Q: What does PET-OMat-S (machine-learned potential) give for AuLi3 (Fm-3m, No. 225)?
A: The shear modulus (Hill average) is 9.56 GPa, the Young's modulus (Hill average) is 26.25 GPa, the elastic constant C11 is 36.34 GPa, the elastic constant C12 is 33.74 GPa, the elastic constant C44 is 25.94 GPa and the Poisson's ratio (Hill average) is 0.374.

Task: estimate the EAM (force field) result for Zr3Mg (Pm-3m, No. 221).
Answer: shear modulus (Hill average) 32.82 GPa, Young's modulus (Hill average) 89.28 GPa, elastic constant C11 127.5 GPa, elastic constant C12 95.92 GPa, elastic constant C44 53.28 GPa and Poisson's ratio (Hill average) 0.360

Task: estimate the SevenNet-l3i5 (machine-learned potential) result for V2MnCoO7 (C2, No. 5).
Answer: shear modulus (Hill average) 28.13 GPa and Young's modulus (Hill average) 77.07 GPa

Q: What does PBE give for cubic barium titanate (Pm-3m, No. 221)?
A: The shear modulus (Hill average) is 107.9 GPa, the Young's modulus (Hill average) is 264.6 GPa, the elastic constant C11 is 278.6 GPa, the elastic constant C12 is 101.7 GPa and the elastic constant C44 is 123.3 GPa.
In the lab, BaTiO3 (Pm-3m) shows a Young's modulus of 120 GPa (cubic, ceramic, above Tc), a C11 of 214 GPa (cubic), a C12 of 140 GPa (cubic) and a C44 of 119 GPa (cubic). In the lab, BaTiO3 (tetragonal, P4mm) shows a shear modulus of 67 GPa (293 K, polycrystal average from single-crystal data).

Q: What does MACE-MPA-0 (machine-learned potential) give for Ba2ZrPbO6 (P4/mmm)?
A: The shear modulus (Hill average) is 64.83 GPa, the Young's modulus (Hill average) is 164.6 GPa, the elastic constant C11 is 223.3 GPa, the elastic constant C12 is 66.90 GPa, the elastic constant C13 is 67.65 GPa and the elastic constant C33 is 220.8 GPa.

Q: What does PBE give for In3PAs2 (P3m1) (remark: doubtful: the k-mesh, or the interpolation on it, may be too coarse)?
A: The shear modulus (Hill average) is 21.41 GPa, the Young's modulus (Hill average) is 56.40 GPa, the elastic constant C11 is 81.29 GPa, the elastic constant C12 is 44.64 GPa, the Poisson's ratio (Hill average) is 0.317 and the Vickers hardness (empirical estimate) is 3.233 GPa.

Q: What does EAM (force field) give for Ta2WTi (C2/c, No. 15)?
A: The shear modulus (Hill average) is 74.57 GPa, the Young's modulus (Hill average) is 197.3 GPa, the highest zone-centre vibration of the computed cell is 301.5 cm⁻¹ and the energy relative to the C2/m order with 44% unlike pairs is 1.535 meV/atom.

Task: estimate the PBE+rVV10L result for wurtzite cadmium selenide (P6_3mc, No. 186).
Answer: shear modulus (Hill average) 13.57 GPa, Young's modulus (Hill average) 37.19 GPa, elastic constant C11 67.00 GPa, elastic constant C12 41.35 GPa and elastic constant C13 34.76 GPa
In the lab, CdSe (P63mc) shows a shear modulus of 15.3 GPa, a Young's modulus of 42 GPa, a C11 of 74.9 GPa (single crystal, 300 K), a C12 of 46.1 GPa and a C13 of 39.26 GPa (wurtzite, single crystal, 298 K, adiabatic).

Task: estimate the SevenNet-0 (machine-learned potential) result for ZrTiN2 (P4/mmm).
Answer: shear modulus (Hill average) 115.0 GPa, Young's modulus (Hill average) 302.1 GPa, elastic constant C11 417.8 GPa, elastic constant C12 272.2 GPa, elastic constant C13 125.4 GPa and elastic constant C33 550.5 GPa

Task: estimate the PET-OMat-S (machine-learned potential) result for L12 Ni3Fe (Pm-3m, No. 221).
Answer: shear modulus (Hill average) 95.16 GPa, Young's modulus (Hill average) 238.5 GPa, elastic constant C11 237.9 GPa, elastic constant C12 122.8 GPa and elastic constant C44 133.3 GPa
As measured, it has a C11 of 250.8 GPa (rectangular parallelepiped resonance), a C12 of 148 GPa (298 K) and a C44 of 124 GPa (298 K).

Q: What does rigid-ion Morse (force field) give for beta-cristobalite silica (Fd-3m, No. 227)?
A: The shear modulus (Hill average) is 53.03 GPa, the Young's modulus (Hill average) is 140.2 GPa, the elastic constant C11 is 169.2 GPa, the elastic constant C12 is 111.6 GPa and the elastic constant C44 is 79.69 GPa.
When SiO2 (amorphous) is measured, the Young's modulus is 73 GPa (bulk). When SiO2 (amorphous, silica glass) is measured, the shear modulus is 31.2 GPa.

Q: What does MACE-MPA-0 (machine-learned potential) give for Li2ZrN2 (lithium zirconium nitride) (P-3m1, No. 164)?
A: The shear modulus (Hill average) is 109.3 GPa, the Young's modulus (Hill average) is 262.1 GPa, the elastic constant C11 is 330.9 GPa, the elastic constant C12 is 76.50 GPa, the elastic constant C13 is 66.18 GPa and the elastic constant C33 is 240.1 GPa.